Compound	Symmetry	Method	Computed VBM–CBM gap [eV]	measured
Bi2Se2Te	R3m	evGW0@r²SCAN	0.78	Bi2Se2Te (alloy, R-3m): band gap 0.25 eV (ARPES at 10-80 K)